NiMnF6 [R-3]; r2SCAN+U; share of the positive part of the expansion at 300 K that modes with a negative Grüneisen parameter cancel, by r2SCAN+U 0.00 %; mean linear thermal expansion at 300 K in the full quasi-harmonic approximation by r2SCAN+U 21.7 10⁻⁶/K; highest thermal expansion in any direction at 300 K by r2SCAN+U 27.4 10⁻⁶/K; lowest thermal expansion in any direction at 300 K by r2SCAN+U 4.3 10⁻⁶/K; thermal expansion along the least expanding axis at 300 K by r2SCAN+U 4.3 10⁻⁶/K
CdNiF6 [R-3]; r2SCAN+U; share of the positive part of the expansion at 300 K that modes with a negative Grüneisen parameter cancel, by r2SCAN+U 6 %; mean linear thermal expansion at 300 K in the full quasi-harmonic approximation by r2SCAN+U 18.8 10⁻⁶/K; highest thermal expansion in any direction at 300 K by r2SCAN+U 23.8 10⁻⁶/K; lowest thermal expansion in any direction at 300 K by r2SCAN+U 2.0 10⁻⁶/K; thermal expansion along the least expanding axis at 300 K by r2SCAN+U 2.0 10⁻⁶/K
sodium ozonide [Imm2]; r2SCAN+U; share of the positive part of the expansion at 300 K that modes with a negative Grüneisen parameter cancel, by r2SCAN+U 0.00 %; lowest thermal expansion in any direction at 300 K by r2SCAN+U -0.3 10⁻⁶/K; highest thermal expansion in any direction at 300 K by r2SCAN+U 66.2 10⁻⁶/K
Cr2TeO6 [P4_2/mnm]; r2SCAN+U; share of the positive part of the expansion at 300 K that modes with a negative Grüneisen parameter cancel, by r2SCAN+U 0.00 %; mean linear thermal expansion at 300 K in the full quasi-harmonic approximation by r2SCAN+U 4.3 10⁻⁶/K; vs experimental value: linear thermal expansion coefficient = 4.79 10⁻⁶/K (powder, 295 to 973 K, high-temperature X-ray diffraction in vacuum)